Simulation summary

| crystal | space group | case | experiment | functional | result |
|---|---|---|---|---|---|
| tolbachite (CuCl2) | C2/m | - | ordered moment 0.5 μB (for Cu, at 2 K, by neutron diffraction, on a powder) | rev-vdW-DF2 | density of states within about 0.2 eV of the Fermi energy 0.431 states/eV per atom; average v_F 1.685 10⁵ m/s; near-E_F spin polarization -6.64 %; highest spin moment of any atom 0.450 μB |
| MgMnSi | P4/nmm | uniaxial strain ∥ [001]: -1.2% | - | r2SCAN | density of states within about 0.2 eV of the Fermi energy 0.521 states/eV per atom; near-E_F spin polarization -21.21 %; highest spin moment of any atom 2.605 μB |
| ordered NbS1.5Te0.5 | - | isolated sheet, +1.6% uniaxial strain along the shortest lattice vector | - | PBEsol | density of states within about 0.2 eV of the Fermi energy 0.839 states/eV per atom; strain energy per atom 1.468 meV atom⁻¹; uniaxial stress as force per unit width (positive for tension) 0.738 N/m |
| CoNiC2 | Amm2 | on the lattice of CoNiB2 | - | r2SCAN | density of states within about 0.2 eV of the Fermi energy 0.621 states/eV per atom; average v_F 2.766 10⁵ m/s |
| Ti3Mo2C2N3 | R3m | at 8 GPa | - | LDA | density of states within about 0.2 eV of the Fermi energy 0.425 states/eV per atom |
| Ti2O | P42/mnm | on the lattice of Zr2O | - | r²SCAN+SOC | density of states within about 0.2 eV of the Fermi energy 0.894 states/eV per atom |
| La2CuO4 (lanthanum cuprate) | I4/mmm | lattice parameters set to Nd2CuO4 values | - | r2SCAN | density of states within about 0.2 eV of the Fermi energy 0.116 states/eV per atom |
| inverse perovskite La3InN | - | +3% (001) biaxial strain | - | AM05 | density of states within about 0.2 eV of the Fermi energy 0.533 states/eV per atom; strain energy per atom 21.83 meV atom⁻¹; ⟨σ_∥⟩ (tension positive) 4.091 GPa |
| W5Ta | P4/mmm | -1% biaxial strain in the (001) plane | - | SG4 | density of states within about 0.2 eV of the Fermi energy 0.395 states/eV per atom; strain energy per atom 5.468 meV atom⁻¹; ⟨σ_∥⟩ (tension positive) -5.570 GPa |
| WCr4Mo2 | R-3m | - | - | LDA | density of states within about 0.2 eV of the Fermi energy 0.709 states/eV per atom |
| SrAuAs | P-6m2 | - | - | r²SCAN+D4 | density of states within about 0.2 eV of the Fermi energy 0.057 states/eV per atom |
| BaBi2 | Fd-3m | - | - | BLYP | density of states within about 0.2 eV of the Fermi energy 0.664 states/eV per atom |